Computed values

crystal  space group  system  functional  remark  formation energy from the elements [eV/atom]  experimental value
monoclinic KTaI6  C2/m  -  DFT (LDA)  doubtful: it includes the strain energy of another functional's geometry  -1.12  -
hexagonal CeSF  P6_3/mmc  -  TM  doubtful: it includes the strain energy of another functional's geometry  -3.05  -
Ge2HfSiO8  Pmmm  -  DFT-r2SCAN  -  -2.51  -
rhombohedral BaPb2P2O8  R3m  -  DFT (LDA)  doubtful: it includes the strain energy of another functional's geometry  -2.53  -
tetragonal Ca3Sc2O6  I4/mmm  -  DFT-PBEsol  -  -3.16  -
tetragonal Nb2CrAg  P4/mmm  -  AM05  doubtful: it includes the strain energy of another functional's geometry  0.22  -
orthorhombic Fe2Ni5Pd5  Pmmm  Pmmm order with 67% unlike pairs  PET-OMat-S (machine-learned potential)  -  -0.04  -
Ti5WIr4  P4/mmm  -  DFT-PBEsol  -  -0.69  -
rhombohedral Ga3Al5N7As  R3m  -  MACE-MPA-0 (machine-learned potential)  -  -0.89  -
orthorhombic TiV2CrN4  Cmmm  -  DFT-r2SCAN  doubtful  -1.28  -
tetragonal NaClF  I4/mmm  -  DFT-r2SCAN  -  -1.95  -
rhombohedral Re2S3Se  R3m  -  rVV10  -  -0.27  -
cubic TaS2  Pa-3  -  HSE06+D3(BJ)  -  -0.81  TaS2 (hexagonal): formation enthalpy -354 kJ/mol (298 K)
monoclinic CoNi2Cu3Al6  Pm  -  DFT-HSE06  -  -0.46  -
tetragonal SrSi2  -  -  DFT (LDA)  doubtful: it includes the strain energy of another functional's geometry  -0.44  formation enthalpy -120.9 kJ/mol (298 K, Knudsen effusion mass spectrometry and weight loss)
Hf2Pd2SiGe3  Amm2  -  DFT (LDA)  doubtful: it includes the strain energy of another functional's geometry  -0.48  -
Y4PtGa3  Imm2  -  DFT (LDA)  doubtful: it includes the strain energy of another functional's geometry  -0.82  -
orthorhombic Pb2SnS3  Immm  started as Imm2  SevenNet-0 (machine-learned potential)  -  -0.49  -
tetragonal Ru2CoAl4  P4/mmm  -  rev-vdW-DF2  -  -0.53  -
monoclinic MgCu2SiSSe3  Cm  -  MS2  doubtful: it includes the strain energy of another functional's geometry  -0.55  -
orthorhombic Rh5CuAl6  Cmmm  -  SevenNet-l3i5 (machine-learned potential)  -  -0.98  -
tetragonal SrNiHgGa2  P4/mmm  -  DFT-r2SCAN  -  -0.31  -
monoclinic KLiMnO2  C2/m  spins ferromagnetic  DFT-r2SCAN  -  -1.82  -
hexagonal VSe2  P6_3mc  -  r2SCAN+D3(BJ)  -  -0.85  -
hexagonal Ti2PBi  P6_3/mmc  -  RPA@r2SCAN  -  -0.82  -
orthorhombic Rb3AgNa2Li2Te4  Fmm2  -  DFT-PBEsol  -  -0.78  -
Ni2AuAl4  R-3m  -  DFT-r2SCAN  -  -0.39  -
tetragonal GeS2  P4_12_12  -  r2SCAN-L  -  -0.34  GeS2 (phase not stated): formation enthalpy -125.4 kJ/mol (298 K)
cubic TiMnFeGa  P-43m  -  MACE-MPA-0 (machine-learned potential)  -  -0.32  -
CaZrO3  Amm2  -  SevenNet-l3i5 (machine-learned potential)  -  -3.12  CaZrO3 (Pnma): formation enthalpy -1766.9 kJ/mol, or -3.6625 eV/atom (298 K)
monoclinic Cd2HgZnS4  Cm  -  DFT-HSE06  -  -0.65  -
trigonal CdZn7S7Se  P3m1  -  DFT-r2SCAN  -  -0.92  -